Simulation summary

* MgAg2Cu in I4/mmm, +2.4% biaxial strain in the (110) plane: r2SCAN V/N 16.4 Å³ per atom
* monoclinic Al5P2As3 in #8: r2SCAN V/N 21.9 Å³ per atom
* orthorhombic palladium diantimonide in #58: HSE06 V/N 23.5 Å³ per atom; vs lab value: PdSb2 (Pa-3): volume 22.45 Å³/atom (diffraction)
* rhombohedral YSc2AlN4 in #166, (10-10) in-plane biaxial strain of +0.8%: r2SCAN V/N 11.5 Å³ per atom